Simulation summary

Task: estimate the GW (G0W0@LDA) result for hexagonal WS2 in P63/mmc, #194.
Answer: computed band gap 1.36 eV
When WS2 (P63/mmc) is measured, the band gap is 1.35 eV (indirect, bulk).

Task: estimate the revPBE result for monoclinic ordered In0.75Al0.25As in Cm, #8.
Answer: computed band gap 0.00 eV

Task: estimate the PBE result for a sheet of TaS2 (two layers, parallel, S over S).
Answer: work function 5.08 eV

Task: estimate the HSE06 result for a 2D sheet of LaLuGeI2.
Answer: computed band gap 0.71 eV

Q: What does rSCAN give for C15 YIr2 (remark: doubtful: it includes the strain energy of another functional's geometry)?
A: The formation energy is -0.87 eV/atom.
When it is measured, the formation enthalpy is -178.2 kJ/mol, or -0.6156 eV/atom (powder, direct synthesis calorimetry at 1473 K).

Task: estimate the MACE-MPA-0 (machine-learned potential) result for monoclinic CdHg2Zn3Se3S3 in Cm, #8 (2 + 2 superlattice).
Answer: formation energy -0.51 eV/atom

Task: estimate the PBEsol result for tetragonal Fe2Ni2Co in P4/n, #85 (2 + 2 superlattice).
Answer: largest spin moment on one atom 2.586 μB

Task: estimate the PBEsol result for Ga3AlN2P2 in Cm.
Answer: volume 15.2 Å³/atom

Task: estimate the r²SCAN result for orthorhombic ordered Hf2PtAl0.5Ga0.5 in Pmmm, #47 (1 + 1 superlattice).
Answer: density of states within about 0.4 eV of the Fermi level 0.747 states/eV per atom

Q: What does PBEsol+SOC give for hexagonal HfSi2C3 in P63mc, #186?
A: The electron effective mass is 0.85 m_e.

Task: estimate the revPBE result for monoclinic RuPtNi2Ge4 in Pm, #6.
Answer: volume 15.5 Å³/atom

Q: What does PBEsol give for monoclinic ordered In0.25Ga0.25Al0.5P in Pm, #6 (2 + 2 superlattice)?
A: The electron effective mass is 0.37 m_e.

Task: estimate the PET-OMat-S (machine-learned potential) result for hcp Ni in P63/mmc.
Answer: volume 10.8 Å³/atom
Measurements on Ni (Fm-3m) find a volume of 10.94 Å³/atom (diffraction).

Q: What does PBEsol give for ZnCdHg2S4 in P3m1 (1 + 1 superlattice)?
A: The formation energy is -0.45 eV/atom.

Task: estimate the PW91 result for a 2D sheet of SnBiSbTe4 (two layers, parallel, Te over Sb).
Answer: electron affinity 4.35 eV

Task: estimate the PBE result for orthorhombic ZrTaMo in Cmmm, #65 (1 + 1 superlattice).
Answer: volume 18.8 Å³/atom

Q: What does LDA give for cubic ordered Mn3In0.5Ga0.5C in Fm-3m, #225 (1 + 1 superlattice)?
A: The density of states within about 0.4 eV of the Fermi level is 0.969 states/eV per atom, the spin polarisation near the Fermi level is -15.60 % and the largest spin moment on one atom is 1.236 μB.

Task: estimate the PBE+D3(BJ) result for In3GaTeSeS2 in P3m1 (3 + 3 superlattice).
Answer: formation energy -0.49 eV/atom

Q: What does PBEsol give for rhombohedral YbRbSSe in R3m, #160?
A: The density is 5.593 g/cm³, the mean distance to the nearest neighbour is 2.889 Å, the lattice constant a is 4.047 Å, the lattice constant c is 23.20 Å and the mean distance from Rb to its 6 nearest neighbours is 3.328 Å.

Q: What does HSE06 give for a sheet of InS (two layers, parallel, S over S)?
A: The electron affinity is 4.24 eV.

Q: What does r2SCAN+rVV10 give for a 2D sheet of Bi2Te3 (two layers, turned 180°, Te over Te)?
A: The binding energy of the two layers is 0.157 J/m².

Task: estimate the PBE result for marcasite-type RuSb2 in Pnnm.
Answer: lattice constant a 6.020 Å, lattice constant b 6.741 Å, lattice constant c 3.224 Å, density 8.748 g/cm³, mean distance to the nearest neighbour 2.649 Å and mean distance from Ru to its 6 nearest neighbours 2.668 Å
Measurements on it find a = 5.951, b = 6.674, c = 3.179 Å (X-ray diffraction, on the paper's own axes) and a density of 9.18 g/cm³ (loellingite, 298 K).

Q: What does LDA give for trigonal TaWCN in P3m1, #156 (4 + 4 superlattice)?
A: The formation energy is -0.19 eV/atom.

Task: estimate the PBE+D3(BJ) result for a 2D sheet of PtS2 (two layers, parallel, S over Pt).
Answer: electron affinity 4.67 eV